## rhombohedral Sc<sub>4</sub>Ir<sub>2</sub>Pd in R-3m
first-order quasi-harmonic phonons in HSE06 (with r²SCAN's k-mesh correction) results
HSE06 equilibrium volume at 300 K with phonon contributions: 19.03 A^3/atom
proportion of the positive thermal expansion contribution cancelled by negative-Grüneisen phonons at 300 K in HSE06: 0.00 %

## ilmenite-type magnesium metagermanate
first-order quasi-harmonic phonons in HSE06 (with r²SCAN's k-mesh correction) results
HSE06 equilibrium volume at 300 K with phonon contributions: 9.79 A^3/atom
proportion of the positive thermal expansion contribution cancelled by negative-Grüneisen phonons at 300 K in HSE06: 0.00 %
experiment: volume 9.67 Å³/atom (diffraction)

## tetragonal ZnAl<sub>2</sub>GeN<sub>4</sub> in I-42m
first-order quasi-harmonic phonons in HSE06 (with r²SCAN's k-mesh correction) results
HSE06 equilibrium volume at 300 K with phonon contributions: 10.94 A^3/atom
proportion of the positive thermal expansion contribution cancelled by negative-Grüneisen phonons at 300 K in HSE06: 2 %

## tetragonal copper aluminum ditelluride in I-42d
first-order quasi-harmonic phonons in HSE06 (with r²SCAN's k-mesh correction) results
HSE06 equilibrium volume at 300 K with phonon contributions: 27.95 A^3/atom
proportion of the positive thermal expansion contribution cancelled by negative-Grüneisen phonons at 300 K in HSE06: 7 %

## A15 Mo<sub>3</sub>Os
first-order quasi-harmonic phonons in HSE06 (with r²SCAN's k-mesh correction) results
HSE06 equilibrium volume at 300 K with phonon contributions: 15.20 A^3/atom
proportion of the positive thermal expansion contribution cancelled by negative-Grüneisen phonons at 300 K in HSE06: 0.00 %
experiment: volume 15.34 Å³/atom (diffraction)